Simulation summary

Q: What does SevenNet-l3i5+D3(BJ) (machine-learned potential) give for Na2KAs (space group No. 225)?
A: The K0 is 26 GPa.

Task: estimate the r2SCAN result for VTa2NbC2 (space group No. 6).
Answer: λ 0.213 and 300 K electron mean free path 11.92 nm

Task: estimate the PET-OMAD-S (machine-learned potential) result for SrPd2Pt2Ag (space group Imm2).
Answer: VRH shear modulus G 52.44 GPa, VRH-averaged elastic modulus E 139.2 GPa, highest Gamma-point phonon wavenumber of the calculated cell 260.5 cm-1, ΔE_mix vs. F-43m SrPd4Ag and F-43m SrPt4Ag -5.492 meV per atom, Hill-averaged Poisson ratio 0.328 and aggregate compressional wave velocity VP 4.071 km/s

Task: estimate the PBEsol result for rock-salt indium(II) selenide.
Answer: atomic volume 25 Å3/atom

Task: estimate the MACE-MPA-0 (machine-learned potential) result for AlPdTi (space group No. 194).
Answer: lowest optical-branch frequency at the BZ center (negative for an imaginary mode) 53.73 cm-1

Q: What does PBEsol give for Lu4S4TeSe (space group No. 12)?
A: The K0 is 53 GPa.

Q: What does HSE06+D3 give for CuC2N3 (copper(I) dicyanamide) (space group No. 63) (-2% biaxial strain in the (001) plane)?
A: The computed electronic band gap is 3.8 eV.

Q: What does r2SCANh give for TiHfWO6 (space group No. 1) (remark: doubtful)?
A: The computed electronic band gap is 1.5 eV.

Q: What does r2SCAN give for BiLuO2S (space group No. 156)?
A: The lowest optical-branch frequency at the BZ center (negative for an imaginary mode) is 78.87 cm-1, the average lattice thermal conductivity at 300 K is 5.203 W/(m K), the lattice thermal conductivity perpendicular to the c axis at 300 K is 5.422 W/(m K), the lattice thermal conductivity κL along c at 300 K is 4.765 W/(m K) and the average lattice thermal conductivity of the isotopically pure crystal at 300 K is 5.207 W/(m K).

Q: What does r2SCAN give for AlGa3Sb3As (space group No. 8)?
A: The CBM effective mass is 0.13 m₀.

Task: estimate the r2SCAN result for SnInRbBr6 (space group No. 149) (remark: doubtful: two programs disagree under PBEsol).
Answer: mh* (harmonic average over directions) 6.041 m₀

Q: What does PET-MAD-S 1.6 (machine-learned potential) give for ZnAgCuGeS4 (space group No. 82)?
A: The K0 is 70 GPa.

Task: estimate the BLYP result for AgPdSc (space group No. 63).
Answer: E_f -0.7 eV/atom

Q: What does r2SCAN+D3(BJ) give for Sc2N (space group No. 166)?
A: The lowest optical-branch frequency at the BZ center (negative for an imaginary mode) is 55.85 cm-1.

Q: What does r2SCAN give for V2MgO5 (space group No. 63)?
A: The max. atomic spin moment ms is 0.778 Bohr magnetons.

Q: What does r2SCAN give for LuSbO3 (space group No. 160)?
A: The E_f is -2.6 eV/atom.

Q: What does Tersoff (force field) give for 2H-carborundum (space group No. 186) (+1.2% shear strain between [11-20] and [1-100])?
A: The lowest optical-branch frequency at the BZ center (negative for an imaginary mode) is 343.0 cm-1.

Task: estimate the r2SCAN+SOC result for Mo2W (space group No. 67) (on the lattice of NbMo2).
Answer: electronic density of states near the Fermi level (within about 0.2 eV) 0.518 states/eV per atom

Q: What does r2SCAN give for Hf2MoPt (space group P4/mmm)?
A: The bulk resistivity at room temperature is 17 μΩ cm.

Task: estimate the r2SCAN result for LiTlZrF6 (space group P312) (-1.5% biaxial strain in the (0001) plane).
Answer: static dielectric constant κ 9

Q: What does r2SCAN give for ZnNiPtAl (space group No. 119)?
A: The atomic volume is 13 Å3/atom.

Q: What does LDA give for YNbO4 (yttrium orthoniobate) (space group No. 13)?
A: The mh* (harmonic average over directions) is 1.716 m₀.

Q: What does optB86b-vdW give for PdSe2 (space group Pbca) (+2% uniaxial strain along [100])?
A: The atomic volume is 20 Å3/atom.
Measurements on unstrained PdSe2 (Pbca) find a volume of 21.20 Å³/atom (diffraction).

Task: estimate the SevenNet-l3i5 (machine-learned potential) result for MoYSi (space group No. 129).
Answer: E_f -0.7 eV/atom